DFT results

At the DFT (r2SCAN) level, trigonal AuGeSb in No. 156 shows a mean atomic volume of 21.9 Å³ per atom. At the HSEsol level, tetragonal Pb$_{4}$CGe$_{3}$ in No. 115 ((001) biaxial strain, ε = -3%) shows a mean atomic volume of 26.4 Å³ per atom. According to r²SCAN+SOC, Pd2Au in Immm has a mean atomic volume of 15.7 Å³ per atom. At the DFT (r2SCAN) level, PbCdSn2Se4 in P2/m (+0.8% biaxial strain in the (001) plane) shows a mean atomic volume of 27.0 Å³ per atom. According to DFT (PBEsol), orthorhombic PdTl$_{2}$Cl$_{3}$Br in No. 38 ([001] axis strained uniaxially by +1.6%) has a mean atomic volume of 30.5 Å³ per atom. According to DFT (PBEsol), rhombohedral AlGaP$_{2}$ in No. 160 ((0001) biaxial strain, ε = +1.5%) has a mean atomic volume of 20.8 Å³ per atom. At the DFT (PBEsol) level, tetragonal AgLa$_{2}$Ba in No. 99 shows a mean atomic volume of 34.0 Å³ per atom. According to DFT (LDA), MoIr3 in Pm-3m has a mean atomic volume of 13.9 Å³ per atom. Experimentally, MoIr3 (P63/mmc) has a volume of 14.29 Å³/atom (diffraction). According to TM, TaMo2Mn in Immm has a mean atomic volume of 15.0 Å³ per atom. At the hybrid DFT (HSE06) level, tetragonal In$_{5}$N$_{4}$As in No. 119 shows a mean atomic volume of 17.6 Å³ per atom. At the DFT (r2SCAN) level, B3 AlP ((111) biaxial strain, ε = -1.6%) shows a mean atomic volume of 20.0 Å³ per atom. According to DFT (LDA), Na2ScSbTe4 in P2/m has a mean atomic volume of 28.3 Å³ per atom. According to MACE-MPA-0+D3(BJ) (machine-learned potential), tetragonal HgCdBe$_{2}$Te$_{4}$ in No. 82 has a mean atomic volume of 27.8 Å³ per atom. According to PET-OMAD-S (machine-learned potential), monoclinic Ti$_{4}$Bi$_{2}$O$_{11}$ in No. 12 ([010] axis strained uniaxially by +0.5%) has a mean atomic volume of 12.1 Å³ per atom. In experiments on unstrained Ti4Bi2O11 (C2/m), the volume is 12.24 Å³/atom (diffraction). According to DFT (PBEsol), orthorhombic Cd$_{3}$MgBa$_{2}$Ge$_{4}$ in No. 21 ((001) biaxial strain, ε = -0.5%) has a mean atomic volume of 24.0 Å³ per atom. According to SevenNet-l3i5 (machine-learned potential), SrPt2Cu3 in P6/mmm has a mean atomic volume of 17.5 Å³ per atom.